| Formula | Symmetry | Method | Volume [Å³ per atom] | observed |
|---|---|---|---|---|
| perovskite O3SmV | - | r2SCAN+U | 12 | O3SmV (Pm-3m): volume = 11.77 Å³/atom (diffraction) |
| monoclinic AgAlCd2S2Se2 | Cm | r2SCAN+rVV10 | 24 | - |
| triclinic ordered Ge0.1875Si0.8125 | P1 | r2SCAN | 21 | - |
| trigonal N2Na2Zr | P-3m1 | vdW-DF3-opt2 | 17 | - |
| AgSb2S3Cl | P21/m | r2SCAN | 23 | - |
| hexagonal B4W | P63/mmc | PBEsol | 8 | - |
| SrAg2GeSe4 | I222 | r2SCAN | 26 | - |
| monoclinic NiPt3Si4 | P21/m | LDA | 14 | - |
| orthorhombic AgAl2CuMg28O32 | Cmmm | r2SCANh | 9 | - |
| tetragonal Al5Co2Ta | I4/mmm | r2SCAN | 13 | - |
| monoclinic In8O28Si7Ti | Cm | r2SCANh | 12 | - |
| tetragonal In8Se | I4/mmm | r2SCAN+rVV10 | 26 | - |
| orthorhombic CuGePS | Pca21 | r2SCAN+rVV10 | 19 | - |
| RhGe63 | P-43m | r2SCAN | 23 | - |
| In4HfSe8 | R3m | r2SCAN+rVV10 | 26 | - |
| orthorhombic Ca3OSb2 | Cmcm | r2SCAN+rVV10 | 25 | - |